Simulation summary

Task: estimate the WC result for C3 Nb1 Si2 [I-4m2] (-3% uniaxial strain along [001]).
Answer: DOS near E_F (about ±0.2 eV) 0.405 states/eV per atom

Task: estimate the DFT (PBEsol) result for MnFeNi6 [P4/mmm].
Answer: DOS near E_F (about ±0.2 eV) 0.720 states/eV per atom, spin polarisation in the vicinity of the Fermi level -42.38 % and maximum atom-resolved spin moment 3.232 Bohr magnetons

Task: estimate the r2SCAN meta-GGA result for C1 Ge1 Si1 Sn1 [P3m1].
Answer: DOS near E_F (about ±0.2 eV) 0.036 states/eV per atom

Task: estimate the DFT (PBEsol) result for Ag1 Re2 [Cmmm].
Answer: DOS near E_F (about ±0.2 eV) 0.892 states/eV per atom

Q: What does r2SCAN meta-GGA give for ordered Nb₀.₅Ta₀.₅W [P2/m] (-2.4% biaxial strain in the (001) plane, other dimensions held)?
A: The DOS near E_F (about ±0.2 eV) is 0.631 states/eV per atom, the avg. Fermi velocity v_F is 6.225 10⁵ m/s and the average in-plane stress (tensile positive) is -14.81 GPa.

Q: What does DFT (PBE) give for WMoN2 [Pmm2] (-3.6% uniaxial strain along [001])?
A: The DOS near E_F (about ±0.2 eV) is 0.503 states/eV per atom and the avg. Fermi velocity v_F is 5.630 10⁵ m/s.

Task: estimate the r2SCAN meta-GGA result for HgTe2I [Pmma].
Answer: DOS near E_F (about ±0.2 eV) 0.400 states/eV per atom

Task: estimate the DFT-LDA result for Au4 V1 [I4/m].
Answer: DOS near E_F (about ±0.2 eV) 0.950 states/eV per atom, spin polarisation in the vicinity of the Fermi level 75.03 % and maximum atom-resolved spin moment 1.737 Bohr magnetons
In the lab, it shows an ordered moment of 1 μB (for V, pulsed-field magnetization).